According to PBE, tetragonal CrLa2O6 (space group I-42m) (under biaxial strain of -1.5% in the (001) plane) (remark: doubtful) has an electron effective mass m* of 1.47 mₑ. At the WC level, trigonal AlY2InN4 (space group P3m1) ((0001) biaxial strain, ε∥ = +1%, ε⊥ = 0) shows a calculated band gap Eg of 1.04 eV. At the PBEsol+D3 level, rhombohedral BaKI3 (space group R-3) (remark: doubtful: it includes the strain energy of another functional's geometry) shows a total energy with respect to the P4/mbm structure of -53.73 meV atom⁻¹. According to PBE, hexagonal Hf5Ta (space group P-62m) has an E_form of 0.09 eV atom⁻¹. According to PBEsol, rhombohedral SnRu2CaO6 (space group R32) has a magnetic moment per atom of 0.17 Bohr magnetons per atom. At the SevenNet-l3i5+D3(BJ) (machine-learned potential) level, tetragonal K2MnF4 (potassium tetrafluoromanganate(II)) (space group I4/mmm) (under biaxial strain of -0.5% in the (001) plane) shows a strain energy of 0.214 meV atom⁻¹ and a ⟨σ∥⟩ (tension positive) of -0.421 GPa. According to HSE06, monoclinic GeSn5N8 (space group Pm) has a calculated minimum direct energy gap of 1.702 eV. According to PBEsol, triclinic Ag4TeO5 (space group P-1) (under biaxial strain of -1% in the (010) plane) has a unit-cell edge length a of 5.952 Å, a lattice parameter b of 6.261 Å, a cell length c of 8.353 Å, a mass density of 7.735 g cm⁻³, a mean nearest-neighbour distance of 2.057 Å and a shortest bond length from Ag to its first coordination sphere of 2.076 Å. According to PBEsol, rhombohedral ZnCdSi2Se6 (space group R3) has a mass density of 5.449 g cm⁻³, a mean nearest-neighbour distance of 2.424 Å, a unit-cell edge length a of 6.369 Å, a cell length c of 18.42 Å and a d_avg (Se site to first-shell neighbours) of 2.449 Å. At the EAM (force field) level, FePtNi6 (space group P4/mmm) (-1.5% biaxial strain in the (001) plane) shows a V/N of 11.1 Å^3/atom. At the PBE level, monoclinic RuPd2PtSi4 (space group Pm) shows an E_form of -0.61 eV atom⁻¹. According to HSE06@PBE, a sheet of Bi2Se3 has an IP of 6.33 eV. At the LDA level, trigonal Ru3WN4 (space group P-3m1) (lattice parameters set to WMo3N4 values) shows a mean nearest-neighbour distance of 2.103 Å and an average of the 6 shortest interatomic distances from the Ru site of 2.170 Å. At the RPBE level, beta-quartz silica shows a calculated band gap Eg of 5.61 eV. Measurements on SiO2 (P3221) find an optical gap of 9.65 eV (low-loss EELS onset). According to PBE+D3(BJ), hexagonal MoWP2Cl2 (space group P-6m2) has an E_form of -0.05 eV atom⁻¹. According to PBEsol, monoclinic BiVNiO6 (space group Cc) has a V/N of 13.7 Å^3/atom. According to PET-OMAD-S (machine-learned potential), trigonal InGaP2 (space group P3m1) (remark: without LO-TO splitting) has a highest phonon wavenumber at q = 0 (without LO–TO splitting) of 356 cm⁻¹. As measured, InGaP2 (alloy, F-43m) has a highest zone-centre phonon of 372 cm⁻¹ (infrared transmission). According to PBEsol, hexagonal CdAg3 (space group P63/mmc) (-1.5% strain applied along the [0001] axis) has a density of states within about 0.2 eV of the Fermi energy of 0.221 states/eV per atom, a strain energy of 1.832 meV atom⁻¹ and a σ (uniaxial, tension positive) of -1.901 GPa. According to rSCAN, L12 PdAu3 (space group Pm-3m) has a density of states within about 0.2 eV of the Fermi energy of 0.325 states/eV per atom. According to revTPSS, orthorhombic Ag2PtH2 (space group Immm) (remark: doubtful: it includes the strain energy of another functional's geometry) has an E_form of 0.20 eV atom⁻¹. According to MACE-MPA-0 (machine-learned potential), rhombohedral NbScC2 (space group R-3m) has a G_VRH of 144.4 GPa, a Young's modulus (Voigt–Reuss–Hill average) of 354.9 GPa, a single-crystal elastic constant C11 of 395.2 GPa, a single-crystal elastic constant C12 of 103.2 GPa, a single-crystal elastic constant C13 of 132.6 GPa and a single-crystal elastic constant C33 of 442.2 GPa. According to LDA, InGaAl2N4 (space group I-4) (+2.4% uniaxial strain along [100], other dimensions held) has a strain energy of 5.496 meV atom⁻¹ and a σ (uniaxial, tension positive) of 6.340 GPa. According to SevenNet-l3i5 (machine-learned potential), trigonal ZnCdO2 (space group P3m1) (-2% strain applied along the [0001] axis) has a strain energy of 1.876 meV atom⁻¹ and a σ (uniaxial, tension positive) of -1.962 GPa. At the PBE level, hexagonal Fe5Mn3Sc4 (space group P63/mmc) shows an E_form of -0.21 eV atom⁻¹. According to LDA, trigonal Ge2Sc2Te5 (space group P-3m1) (under biaxial strain of -2.4% in the (0001) plane) has a calculated band gap Eg of 0.43 eV. At the LDA level, InAlN2 (space group R-3m) shows a calculated band gap Eg of 1.57 eV. Measurements on Al0.5In0.5N (alloy, wurtzite, P63mc) find an optical gap of 2.56 eV (film, sputtered on sapphire, degenerate n-type 10^20-10^21 cm-3, Burstein-Moss shifted). According to r2SCAN, hexagonal Sc2Ca2CAs2 (space group P-6m2) (+3.6% uniaxial deformation along [0001], cell otherwise fixed) has a strain energy of 11.36 meV atom⁻¹ and a σ (uniaxial, tension positive) of 4.177 GPa. At the PBE level, rhombohedral PbSnPBi (space group R3m) (at 2 gigapascals) shows a density of states within about 0.2 eV of the Fermi energy of 0.359 states/eV per atom. At the PET-MAD-S 1.6 (machine-learned potential) level, GeO2 (space group I-4m2) (+1% biaxial strain in the (100) plane) shows a V/N of 17.2 Å^3/atom. Measurements on unstrained GeO2 (P42/mnm) find a volume of 9.26 Å³/atom (diffraction). According to RPBE, cubic GaCoCr2 (space group Fm-3m) (at 3 gigapascals) has a V/N of 12.9 Å^3/atom. According to r2SCAN, monoclinic Ti2PbBaO6 (space group Cm) (lattice parameters set to BaPbZr2O6 values) has a calculated minimum direct energy gap of 3.569 eV. At the PBEsol level, trigonal ZnMgO2 (space group P3m1) (under biaxial strain of -1.5% in the (0001) plane) shows a V/N of 11.7 Å^3/atom.